Simulation summary

GW (G₀W₀@PBEsol) run on SnO2 in P42/mnm, on the lattice of TiO2 finished: computed energy gap = 5.03 eV [experimental value: unstrained SnO2 (rutile, P42/mnm): band gap = 3.8 eV (powder, UV-vis-NIR diffuse reflectance)]